We ran AM05 on Cr3Si-type RhNb3 (under biaxial strain of +0.75% in the (001) plane) and found that its atomic volume is 16.9 Å³/atom. Experiment gives unstrained RhNb3 (Pm-3n) a volume of 16.73 Å³/atom (diffraction).

When K4IBrCl2F4 (Amm2) (-1.5% biaxial strain in the (001) plane) is calculated with DFT-PBEsol, the atomic volume is 23.4 Å³/atom.

We ran DFT-PBEsol on AgSr2As (No. 225) and found that its atomic volume is 27.1 Å³/atom.

We ran DFT (LDA) on Rb2NaHgF6 (Fm-3m) and found that its atomic volume is 15.8 Å³/atom.